First-principles data

With r2SCAN, we obtain for Na3Bi2 (C2/c) a calculated band gap Eg of 0.00 eV. Calculations on Ga5PAs4 (I-4) (+1.5% biaxial strain in the (001) plane) with PBE+D3(BJ) yield a calculated band gap Eg of 0.25 eV. In experiments on GaP0.2As0.8 (alloy, F-43m), the band gap is 1.67 eV (polycrystal, 1e+17 carriers per cm³, 300 K, direct, electroreflectance). With r²SCAN+D3(BJ), we obtain for Al3In3N4P2 (Amm2, no. 38) a calculated band gap Eg of 0.00 eV. Calculations on cubic K2SnBr6 (Fm-3m) (+1.5% biaxial strain in the (001) plane) with PBEsol yield a calculated band gap Eg of 1.04 eV. With LDA, we obtain for MoN3Nb2 (P-6m2, no. 187) (+3% uniaxial deformation along [1-100]) a calculated band gap Eg of 0.00 eV. With optB88-vdW, we obtain for an atomically thin sheet of Bi2InSbTe6 (under an in-plane biaxial strain of +0.5%) a calculated band gap Eg of 0.58 eV. Calculations on InN2Sc (R-3m, no. 166) (+2% biaxial (0001) strain at constant perpendicular cell length) with PBEsol yield a calculated band gap Eg of 1.07 eV. With HSE06@PBE, we obtain for LaO4Ta (P-4m2, no. 115) a calculated band gap Eg of 3.92 eV. Calculations on O4TiW (Cmmm, no. 65) (+2.4% biaxial (001) strain at constant perpendicular cell length) with r2SCAN yield a calculated band gap Eg of 0.00 eV. With HSE06, we obtain for O8SnZr3 (Pm-3m, no. 221) a calculated band gap Eg of 1.97 eV. With TPSS, we obtain for C4Fe3Ru (R3, no. 146) a calculated band gap Eg of 0.27 eV. Calculations on Hf3O8Zr (Amm2, no. 38) ((010) biaxial strain, ε = +0.75%) with rev-vdW-DF2 yield a calculated band gap Eg of 4.49 eV. Calculations on InN3ScY (P3m1, no. 156) (+1.6% biaxial (10-10) strain at constant perpendicular cell length) with optB88-vdW yield a calculated band gap Eg of 1.13 eV. Calculations on MnTe (P6_3/mmc, no. 194) (+3.38% shear deformation between [0001] and [11-20]) with rSCAN yield a calculated band gap Eg of 0.00 eV. In experiments on unstrained MnTe (hexagonal, P63/mmc), the optical gap is 1.35 eV (80 K, optical absorption). With optB88-vdW, we obtain for Ge3Pt4Si (Pm, no. 6) a calculated band gap Eg of 0.00 eV. With PBE0@PBE, we obtain for Al6BGaN8 (P-42m, no. 111) a calculated band gap Eg of 5.17 eV. With GW (G0W0 from PBE), we obtain for AsSc (F-43m, no. 216) a calculated band gap Eg of 2.36 eV. Experimentally, AsSc (Fm-3m) has a band gap of 0 eV (metallic, no gap). With PBE, we obtain for CaCo2O6Zr (P4/mmm, no. 123) a calculated band gap Eg of 0.00 eV. With LDA, we obtain for beta-In2Se3 a calculated band gap Eg of 0.00 eV. Experimentally, it has a band gap of 1.31 eV (β). With WC, we obtain for wurtzite MgTe (P63mc) (+2.4% biaxial strain in the (0001) plane) a calculated band gap Eg of 2.10 eV. Measurements on unstrained MgTe (β, wurtzite, P63mc) find a band gap of 3.49 eV (direct). Calculations on La3AgGeS7 (P63) with TPSS yield a calculated band gap Eg of 2.05 eV. As measured, it has a band gap of 2.5 eV (hexagonal). With PW91, we obtain for Pd4Co2Si3 (Amm2) (no spin) a calculated band gap Eg of 0.00 eV. Calculations on MoSSe (Cm, no. 8) (at a pressure of 2 GPa) with HSE06@PBE yield a calculated band gap Eg of 1.01 eV. In the lab, MoSSe (Janus 1H monolayer, P3m1) shows an optical gap of 1.75 eV (monolayer, 77 K, photoluminescence). Calculations on AgSi2Zr (P4/nmm, no. 129) (+5.4% shear deformation between [110] and [001]) with PBE yield a calculated band gap Eg of 0.00 eV.